DFT results

ordered CdSe0.125Te0.875 [R3m]
functional: WC
remark: doubtful: it includes the strain energy of another functional's geometry
formation energy: -0.35 eV atom⁻¹

Pd9Al2Bi [P4/mmm], neutral vacant palladium site (site 1 of 4), 48-atom cell
functional: vdW-DF3-opt1
electronic DOS in a window of about ±0.4 eV centered on the Fermi energy: 0.586 states/eV per atom

wurtzstannite Cu2MnGeS4, neutral vacant sulfur site (site 3 of 3), 32-atom cell
functional: HISS
calculated maximum gap around the Fermi energy: 2.236 eV
calculated energy separation between the highest filled and lowest empty states: 2.236 eV
total spin moment per cell: 20 Bohr magnetons
largest local magnetic moment (spin contribution): 4.510 Bohr magnetons
expt.: undoped Cu2MnGeS4 (Pmn21): band gap 2.21 eV

Rb3RhH6 [Fm-3m]
functional: PBEsol
modulus of rigidity (Hill average): 15.39 GPa
Young's modulus E in the Hill approximation: 38.43 GPa
elastic modulus C11: 52.50 GPa
elastic modulus C12: 11.91 GPa
elastic modulus C44: 12.78 GPa

Rb2LiTiCl6(10-10) slab [P-3m1], 18.1 Å film
functional: HSE06
average nearest-neighbor distance: 2.639 angstrom
distance between the top and bottom atomic planes of the slab: 16.30 angstrom

Pb8S4Te3Se, two-dimensional crystal
functional: LDA
remark: doubtful: it includes the strain energy of another functional's geometry
mixing energy relative to isostructural Pb2SSe and Pb2STe sheets: 0.449 meV atom⁻¹

Na2YAgI6 [R3], neutral vacant iodine site (3-fold site), 30-atom cell
functional: r2SCAN
average outward displacement of the defect's nearest neighbors: 0.400 angstrom
largest displacement of a host atom: 1.984 angstrom

CrNbF6 [P4/mmm]
functional: LDA
electronic DOS in a window of about ±0.4 eV centered on the Fermi energy: 0.455 states/eV per atom
spin polarization ratio near the Fermi energy: -3.73 %
largest local magnetic moment (spin contribution): 3.069 Bohr magnetons

Hf5ZrAl2C2 [Amm2]
functional: r2SCAN
volume per atom: 17.4 A^3/atom

BaIrGe3 [I4mm], gallium incorporated on the germanium sublattice (4-fold site), 1 in 15
functional: r2SCAN
cell length a: 4.566 angstrom
unit-cell parameter c: 10.24 angstrom
average distance from the dopant site to its 4 nearest neighbors: 2.678 angstrom
atomic volume change ΔΩ/Ω0: 0.214 %

Au9CuIn2 [P4/mmm], cobalt incorporated on the gold sublattice (site 4 of 4), 1 in 18
functional: r2SCAN
substitution energy E_sub: 0.58 eV

Hg3SSe2 [Cmc2_1]
functional: BLYP
formation energy: -0.30 eV atom⁻¹

TiRuO4(0 0 1) slab [P2_1/c], 7.3 Å film
functional: PBEsol
electronic DOS in a window of about ±0.2 eV centered on the Fermi energy: 0.539 states/eV per atom

AlAsSiS [P3m1], sheet, 2 layers
functional: MS-PBEl
orientationally averaged effective hole mass (harmonic average): 0.191 m₀

TaTi4C5 [I4/m], (001) surface, 6.5 Å film
functional: r²SCAN+SOC
calculated bandgap energy: 0.00 eV

strontium zinc oxide(10-10) slab [P3_121], 11.4 Å film
functional: HISS
calculated bandgap energy: 4.11 eV
expt.: SrZnO2 (Pnma): band gap 3.95 eV (nanostructure, optical absorption edge)

MgBe2P2 [P-3m1]
functional: HSE06
calculated bandgap energy: 1.29 eV

VW(1 0 0) slab [Cmmm], 10.7 Å film
functional: r²SCAN+D3(BJ)-ATM
E_vac − EF: 3.66 eV

WVS4 [Cm]
functional: LDA
electronic DOS in a window of about ±0.2 eV centered on the Fermi energy: 0.486 states/eV per atom

MgRh2In [P4/mmm], neutral vacant indium site, 32-atom cell
functional: PBEsol
electronic DOS in a window of about ±0.4 eV centered on the Fermi energy: 0.566 states/eV per atom

Ti4Cu3O12 [Im-3], tungsten incorporated on the titanium sublattice, 1 in 8
functional: r2SCAN
electronic DOS in a window of about ±0.4 eV centered on the Fermi energy: 0.344 states/eV per atom

Mg3RhPt2In3 [P-62m]
functional: HSE12
calculated bandgap energy: 0.00 eV

IrRhGe4(1 1 0) slab [I4_1/amd], 4.2 Å film
functional: rVV10
electronic DOS in a window of about ±0.2 eV centered on the Fermi energy: 0.466 states/eV per atom

La2Pd6SnGe [C2/m]
functional: PBEsol
density ρ: 9.124 g/cm3
average nearest-neighbor distance: 2.594 angstrom
cell length a: 11.73 angstrom
length of lattice vector b: 5.486 angstrom
unit-cell parameter c: 8.536 angstrom
β angle of the conventional unit cell: 132.8 degrees